Calculated properties

rigid-ion Morse (force field) predicts that TiCa2SiO6 [Fm-3m, #225] (under biaxial strain of +4.5% in the (001) plane) has a volume of 11 Å³ per atom. In the lab, unstrained TiCa2SiO6 (Fm-3m) shows a volume of 10.17 Å³/atom (diffraction).
PBE+U gives Al2Zn2NiGd [Cmcm, #63] a volume of 17 Å³ per atom.
DFT (LDA) gives ordered Ge1.5Si1.5N4 [Pm, #6] a volume of 11 Å³ per atom.
DFT (LDA) predicts that ordered HgSe0.5Te0.5 [P3m1, #156] has a volume of 31 Å³ per atom.
DFT-PBEsol predicts that ordered HgSe0.8Te0.2 [I-4m2, #119] (uniaxial strain ε = +2% along [001]) has a volume of 30 Å³ per atom.
PET-MAD-S 1.6 (machine-learned potential) gives SnSiO4 [Cmmm] (+1% biaxial strain in the (010) plane) a volume of 10 Å³ per atom.
rev-vdW-DF2 gives Ta3WSe6Te2 [P3m1, #156] a volume of 23 Å³ per atom.
DFT-PBE gives potassium hexahydridoplatinate [Fm-3m, #225] (under biaxial strain of +1.2% in the (110) plane) a volume of 15 Å³ per atom.